Within HSE06+D3(BJ), NbS2 (R-3m, No. 166) (at 0.5 GPa) is found to have a density of states within about 0.2 eV of the Fermi energy of 0.451 states/eV per atom and a ⟨v_F⟩ of 5.716 10⁵ m/s.

Within DFT-LDA, CaAg2S2 (P-3m1, No. 164) (on the lattice of SrAg2S2) is found to have a theoretical smallest valence-to-conduction band gap at the same k-point of 0.584 eV.

Within DFT (PBEsol), ordered Ca2AsCl0.5I0.5 (R-3m, No. 166) is found to have a static dielectric constant of 14.4.

Within HSE06 hybrid DFT, YScIn2N4 (P4mm, No. 99) (remark: without LO-TO splitting) is found to have a highest-frequency Γ mode without LO–TO splitting of 637 cm-1.

AuBe5-type ZrNi5 (F-43m, No. 216) was studied in rMS-RPBEl, where its formation energy equals -0.33 eV/atom. In experiments on ZrNi5 (F-43m), the formation enthalpy is -210 kJ/mol.

Al2BiSbO8 (Cmmm, No. 65) was studied in PET-OMAD-S (machine-learned potential) (remark: without LO-TO splitting), where its highest-frequency Γ mode without LO–TO splitting equals 738 cm-1.

Sn3Ge8Pb (P3m1, No. 156) (-2.25% biaxial strain in the (11-20) plane) was studied in optPBE-vdW (remark: without LO-TO splitting), where its highest-frequency Γ mode without LO–TO splitting equals 252 cm-1.

Within HSE12s, ScHfN (P-6m2, No. 187) (remark: without LO-TO splitting) is found to have a highest-frequency Γ mode without LO–TO splitting of 561 cm-1.